DFT results

At the DFT-LDA level, Mg2Sc2Cu (I4/mmm) (remark: without LO-TO splitting) shows an ω_max(Γ) of 272 cm-1.
At the HSE12s level, ScCu2Ga4 (R-3m) (on the lattice of ScIr2Ga4) shows a computed band gap of 0.00 eV.
At the N12 level, weberite-type La3TaO7 shows a volume per atom of 14.6 Å3/atom.
At the PET-OMat-S (machine-learned potential) level, InGa5NPSb4 (Pmm2) shows a formation enthalpy of -0.11 eV/atom.
At the N12 level, K2SiCl6 (Fm-3m) shows a formation enthalpy of -1.48 eV/atom.
According to PET-OMAD-S+D3(BJ) (machine-learned potential), Cd2MgSTe2 (I-4m2) has an elastic stiffness c44 of 14.71 GPa, a Poisson's ratio (Voigt–Reuss–Hill average) of 0.388, an isotropic aggregate V_P of 3.529 km s⁻¹, a transverse acoustic velocity v_T in polycrystalline form of 1.510 km s⁻¹ and a Debye characteristic temperature from elastic data of 164.6 K.
According to HSE03, WTiS3Te (P3m1) has a magnetization M of 0.01 μB/atom.
According to HSE06 hybrid DFT, Bi2O2S (Pnnm) (-0.5% uniaxial strain along [001]) has a longest center-to-vertex distance in the S coordination polyhedron of 3.920 Å.
At the r2SCAN+rVV10 level, Sn3Ge3Se2Te4 (Cm) (at 1.5 GPa) shows a lattice parameter along the a axis of 21.81 Å, a lattice constant b of 4.203 Å, a unit-cell parameter c of 7.508 Å, a ρ_calc of 6.338 g/cm^3, a mean nearest-neighbour distance of 2.839 Å and a shortest Ge–neighbor distance in the first coordination shell of 2.822 Å.
At the HSE06 hybrid DFT level, Ag2Pb2BrCl5 (Cm) shows a computed band gap of 3.75 eV.
When unstrained Cu2SiS3 (Cc) is measured, the band gap is 2.56 eV (powder). At the HSE06 hybrid DFT level, monoclinic Cu2SiS3 (+5.4% shear strain between [010] and [100]) shows a computed E_g^dir of 2.490 eV, a strain energy per atom of 6.217 meV/atom and a σ_shear of 2.060 GPa.
At the HSE06 hybrid DFT level, CaLi4P2 (R-3m) shows a computed E_g^dir of 2.800 eV and a hole conductivity effective mass (directional harmonic mean) of 0.410 mₑ.
According to SCAN+rVV10, ZrAlSe (P4/nmm) (on the lattice of ZrGaSe) has a N(E) within ~0.2 eV of E_F of 0.449 states/eV per atom.
According to DFT (PBEsol), WCoAl5 (P4/mmm) has a minimum optical phonon frequency ω_min at the Γ point (imaginary modes negative) of 132.4 cm-1.
According to DFT (PBEsol), Sc2AsS (C2/m) has a N(E) within ~0.4 eV of E_F of 0.394 states/eV per atom.
According to r2SCAN meta-GGA, Ni10SnGe (C2/m) has a ρ_calc of 9.433 g/cm^3, a mean nearest-neighbour distance of 2.470 Å, a lattice parameter along the a axis of 7.255 Å, a lattice constant b of 7.166 Å, a unit-cell parameter c of 5.571 Å and a conventional unit cell angle β of 108.9 degrees.